| Crystal | Symmetry | System | observed | Functional | Result |
|---|---|---|---|---|---|
| chalcopyrite AgAlS2 | I-42d | at 1.5 GPa | AgAlS2 (chalcopyrite, I-42d) at ambient pressure: refractive index 2.3 | AM05 | lowest optical phonon at the zone centre (negative if imaginary) 33.06 cm⁻¹; mean electronic relative permittivity 6.007; long-wavelength refractive index (mean over directions) 2.451; birefringence (extraordinary less ordinary index) -0.070 |
| rhombohedral MoNa3O3F3 | No. 146 | (0001)-plane biaxial strain: -3% | - | r2SCAN meta-GGA | lowest optical phonon at the zone centre (negative if imaginary) 136.8 cm⁻¹; mean electronic relative permittivity 2.475; long-wavelength refractive index (mean over directions) 1.573; birefringence (extraordinary less ordinary index) -0.093 |
| trigonal CaBa2S3 | No. 164 | - | - | DFT (PBEsol) | lowest optical phonon at the zone centre (negative if imaginary) 67.90 cm⁻¹; mean lattice thermal conductivity at 300 K 3.363 W/(m K); lattice thermal conductivity across the c axis at 300 K 3.474 W/(m K); lattice thermal conductivity along the c axis at 300 K 3.141 W/(m K); mean lattice thermal conductivity at 300 K with a single isotope of each element 3.383 W/(m K) |
| trigonal YCa2S3 | No. 164 | - | - | DFT-LDA | lowest optical phonon at the zone centre (negative if imaginary) 127.2 cm⁻¹ |
| tetragonal Ir2CaSiGe | No. 107 | (100)-plane biaxial strain: -1% | - | DFT (PBEsol) | lowest optical phonon at the zone centre (negative if imaginary) 127.4 cm⁻¹ |
| BaMgPH | P63mc | -1% biaxial strain in the (0001) plane | - | r2SCAN meta-GGA | lowest optical phonon at the zone centre (negative if imaginary) 67.97 cm⁻¹; mean electronic relative permittivity 6.095; long-wavelength refractive index (mean over directions) 2.469 |
| orthorhombic Sn3S2Se | No. 71 | lattice fixed to that of Pb3S2Se | - | PET-MAD-S 1.6 (machine-learned potential) | lowest optical phonon at the zone centre (negative if imaginary) -135.8 cm⁻¹ |
| orthorhombic CrC | No. 63 | - | - | PET-OMat-S (machine-learned potential) | lowest optical phonon at the zone centre (negative if imaginary) 155.7 cm⁻¹ |
| monoclinic Li3NaB2F10 | No. 12 | - | - | r2SCAN meta-GGA | lowest optical phonon at the zone centre (negative if imaginary) 51.29 cm⁻¹ |
| cubic FeEu2H6 | No. 225 | (001)-plane biaxial strain: -0.5% | - | r2SCAN meta-GGA | lowest optical phonon at the zone centre (negative if imaginary) 104.9 cm⁻¹ |
| rhombohedral NiRhSi4 | No. 166 | - | - | DFT (PBEsol) | lowest optical phonon at the zone centre (negative if imaginary) 83.39 cm⁻¹; resistivity from phonons at 300 K (in the basal plane) 13.02 μΩ cm; resistivity from phonons at 300 K (along c) 15.55 μΩ cm; electron-phonon coupling constant λ 0.313; electrons' mean free path at 300 K 13.38 nm |
| Sr3LaY3O9 | R3 | on the lattice of Ba3LaY3O9 | - | DFT (PBEsol) | lowest optical phonon at the zone centre (negative if imaginary) 27.66 cm⁻¹; mean electronic relative permittivity 4.016; long-wavelength refractive index (mean over directions) 2.004; birefringence (extraordinary less ordinary index) 0.016 |
| tetragonal AlCuCo | No. 107 | -3.6% strain applied along the [110] axis | - | DFT (PBEsol) | lowest optical phonon at the zone centre (negative if imaginary) 199.4 cm⁻¹ |
| MoWSe3Te | P3m1 | - | - | r2SCAN+D3(BJ) | lowest optical phonon at the zone centre (negative if imaginary) 23.62 cm⁻¹ |
| w-BAs | - | (10-10)-plane biaxial strain: +0.5% | unstrained BAs (F-43m): thermal conductivity 1200 W/(m K) (300 K), thermal conductivity 1160 W/(m K) (295 K, time-domain thermoreflectance), thermal conductivity 1000 W/(m K) | r2SCAN meta-GGA | lowest optical phonon at the zone centre (negative if imaginary) 139.1 cm⁻¹; mean lattice thermal conductivity at 300 K 1034 W/(m K); lattice thermal conductivity across the c axis at 300 K 1121 W/(m K); lattice thermal conductivity along the c axis at 300 K 860.1 W/(m K); mean lattice thermal conductivity at 300 K with a single isotope of each element 1190 W/(m K) |
| trigonal MgCa2O3 | No. 164 | - | - | N12 | lowest optical phonon at the zone centre (negative if imaginary) 158.1 cm⁻¹; mean electronic relative permittivity 3.581; long-wavelength refractive index (mean over directions) 1.893; birefringence (extraordinary less ordinary index) -0.003 |
| monoclinic TlMoOCl4 | No. 5 | (100)-plane biaxial strain: +1.5% | - | r2SCAN+rVV10 | lowest optical phonon at the zone centre (negative if imaginary) 30.55 cm⁻¹ |
| hexagonal InNi3 | - | (11-20)-plane biaxial strain: +1.5% | - | PET-OMat-S (machine-learned potential) | lowest optical phonon at the zone centre (negative if imaginary) 79.21 cm⁻¹ |
| GdCu2In | Fm-3m | - | - | HSE12s | lowest optical phonon at the zone centre (negative if imaginary) 106.8 cm⁻¹ |
| tetragonal Al2GaInP4 | No. 115 | - | - | r2SCAN meta-GGA | lowest optical phonon at the zone centre (negative if imaginary) 74.42 cm⁻¹; mean lattice thermal conductivity at 300 K 33.09 W/(m K); lattice thermal conductivity across the c axis at 300 K 38.20 W/(m K); lattice thermal conductivity along the c axis at 300 K 22.88 W/(m K); mean lattice thermal conductivity at 300 K with a single isotope of each element 33.49 W/(m K) |
| In4Al2As3Sb3 | P3m1 | - | - | r2SCAN meta-GGA | lowest optical phonon at the zone centre (negative if imaginary) 26.29 cm⁻¹ |
| HfTiC2 | Pmmn | - | - | DFT (PBEsol) | lowest optical phonon at the zone centre (negative if imaginary) 151.6 cm⁻¹; electron-phonon coupling constant λ 0.210; electrons' mean free path at 300 K 18.54 nm |
| cubic InTa3 | No. 223 | - | - | DFT (PBEsol) | lowest optical phonon at the zone centre (negative if imaginary) 64.42 cm⁻¹ |
| orthorhombic Sc2Se3 | No. 71 | +1% strain along [010], no Poisson relaxation | - | DFT (PBEsol) | lowest optical phonon at the zone centre (negative if imaginary) 69.49 cm⁻¹ |